Simulation summary

According to r²SCAN, the (11-1) surface of Na3PdIn3O8 in C2/m (remark: may be polar) has a surface energy σ of 0.9 J/m2.

According to r²SCAN, AgCuCdSiS4 in I-4 has a volumetric mass density of 4.44 g cm⁻³, an E$_{hull}$ (compound itself excluded from the hull) of 11 meV per atom and an energy of cohesion of 3.64 eV per atom.

At the HSE06 level, tetragonal ordered BeSe$_{0.5}$S$_{0.5}$ in P-4m2 shows a calculated smallest direct band-gap energy E$_g$,dir of 3.63 eV and a calculated E$_g$^SOC of 3.29 eV.

According to HSE06, monoclinic tin sesquioxide in P2$_1$/c has a volume of 15 Å3/atom.

At the r²SCAN level, tetragonal SnZn$_2$Hf(111) in P4/mmm shows a surface energy σ of 1.0 J/m2.

According to HSE06, orthorhombic Cd$_3$Mg$_2$TeS$_4$ in Cmc2$_1$ has a calculated band-gap energy of 2.5 eV.

According to r²SCAN, the (211) surface of LiZnP in F-43m has a surface energy σ of 0.9 J/m2.

According to r2SCAN+U+rVV10, triclinic nickel metavanadate in P-1 has a volumetric mass density of 4.42 g cm⁻³ and an E$_{hull}$ (compound itself excluded from the hull) of -9 meV per atom.

According to r²SCAN, orthorhombic NbBa$_2$O$_3$N in Cmcm has a compression modulus of 113 GPa.

At the r²SCAN level, chalcopyrite ZnGeSb$_2$(101) in I-42d shows a surface energy σ of 0.6 J/m2.

According to r²SCAN, Tl2WCl6 in I4/mmm (remark: the magnetic order is undecided) has a net spin moment of 0.0 μB per atom.

At the r2SCAN+U level, rhombohedral TiScO$_3$ in R-3 shows a volume of 11 Å3/atom.

According to r²SCAN, rock-salt TiC in Fm-3m has a volume of 10 Å3/atom. Measurements on it find a volume of 10.13 Å³/atom (diffraction).

According to r²SCAN, the (211) surface of Al2SbP in I-42d has a surface energy σ of 0.9 J/m2.

At the HSE06 level, HfV2O6 in Pbcn shows a calculated smallest direct band-gap energy E$_g$,dir of 2.20 eV, a volumetric mass density of 6.84 g cm⁻³ and an E$_{hull}$ (compound itself excluded from the hull) of 30 meV per atom.

According to r²SCAN, hexagonal PtLa$_2$Ge$_3$(20-21) in P6/mmm has a WF of 3.5 eV.

According to r²SCAN, triclinic Nb$_{12}$Li$_7$O$_{24}$ in P-1 has an E$_{form}$ of -2.6 eV per atom.

According to r²SCAN, triclinic RuCaO$_4$(110) in P-1 has a surface energy σ of 0.6 J/m2.

At the diffusion Monte Carlo on cohesion (with LDA's fixed nodes) level, B3 aluminum phosphide shows a DMC cohesive energy of 4.23 eV per atom. Experiment gives it a cohesive energy of 198 kcal/mol (zincblende).

According to r²SCAN, scheelite-type SrMoO4 in I41/a has a net spin moment of 0.0 μB per atom.

At the r²SCAN level, V4Zn5 in I4/mmm shows a volumetric mass density of 7.13 g cm⁻³, an E$_{hull}$ (compound itself excluded from the hull) of 17 meV per atom, an energy of cohesion of 2.98 eV per atom and a density of states at the Fermi level of 0.55 per eV per atom.

At the r2SCAN+U level, orthorhombic VTi$_2$O$_5$ in Cmcm shows a compression modulus of 190 GPa.

According to r²SCAN, hexagonal Ga$_2$FeZr$_6$ in P-62m has a volume of 20 Å3/atom.

At the r2SCAN+D4 level, orthorhombic C$_2$ONSF(103) in Pca2$_1$ shows a surface energy σ of 0.1 J/m2.